Computed values

[DFT (PBEsol)] Li2GeO3 (Imm2): electron effective mass m* = 0.47 m_0
[DFT-LDA] CoNiCl6 (No. 162), +1% uniaxial strain along [0001]: magnetic moment per atom = 0.13 μB per atom
[r²SCAN+D3(BJ)] C34H44 (P-1), at 1 GPa: average volume per atom = 7.6 Å^3/atom [lab value: C34H44 (P-1) at ambient pressure: volume = 8.63 Å³/atom (223 K, diffraction)]
[r2SCAN meta-GGA] Ti3Sn (No. 221), on the lattice of Sc3Sn: ⟨dNN⟩ = 3.192 Å, average distance from the Ti site to its 12 nearest neighbors = 3.192 Å
[DFT-LDA] Li2TeI6 (No. 148) (remark: doubtful): electron effective mass m* = 0.79 m_0
[DFT (PBEsol)] FrK2Ag3Sb2 (No. 166): lowest optical phonon frequency at Γ (imaginary shown as negative) = 40.68 1/cm
[HISS] Cu4IrNiAl6 (No. 99): electronic density of states near the Fermi level (within about 0.4 eV) = 0.197 states/eV per atom
[r2SCAN meta-GGA] IrCoCu2Al6 (No. 156): lattice constant a = 4.094 Å, c = 10.04 Å, calculated density = 6.156 g/cm3, ⟨dNN⟩ = 2.434 Å, shortest Ir–neighbor distance in the first coordination shell = 2.416 Å, maximum first-shell Ir–neighbour separation r_max = 2.824 Å
[HSE06 hybrid DFT] InGaO3 (No. 169), -3% uniaxial strain along [0001], other dimensions held: theoretical Eg^dir = 3.708 eV, E_strain = 5.424 meV atom⁻¹, uniaxial stress σ (positive in tension) = -3.380 GPa [lab value: unstrained InGaO3 (β-Ga2O3 type, C2/m): band gap = 3.3 eV (approximate)]
[SevenNet-0 (machine-learned potential)] Ag2MnGaSe4 (No. 39): highest Γ-point phonon frequency of the simulation cell = 229.6 1/cm, energy relative to the I-4 ordering = 11.77 meV atom⁻¹
[sX-LDA] Li3VO4 (No. 13), -3% uniaxial strain along [010], other dimensions held: theoretical energy band gap = 3.78 eV [lab value: unstrained Li3VO4 (Pmn21): optical gap = 3.87 eV (single crystal, UV-visible transmission edge)]
[r²SCAN+rVV10] LaFe2Zn2C (No. 123) (remark: doubtful: the run may have ended in a false, metastable or unconverged electronic or spin state): electronic density of states near the Fermi level (within about 0.2 eV) = 0.611 states/eV per atom, DOS spin polarization near EF = -36.29 %, largest single-site spin moment (m_max) = 2.443 μB
[mBEEF] EuSrTi2O6 (No. 121): magnetic moment per atom = 0.70 μB per atom
[MACE-MPA-0 (machine-learned potential)] HfV2NiSi4 (No. 6): average volume per atom = 13.7 Å^3/atom
[LAK] rosiaite-type PbSb2O6, -4.5% biaxial strain in the (0001) plane, other dimensions held: electron effective mass m* = 0.41 m_0
[MS2] GaAlPAs (No. 156), +3% biaxial strain in the (0001) plane, other dimensions held: theoretical energy band gap = 1.14 eV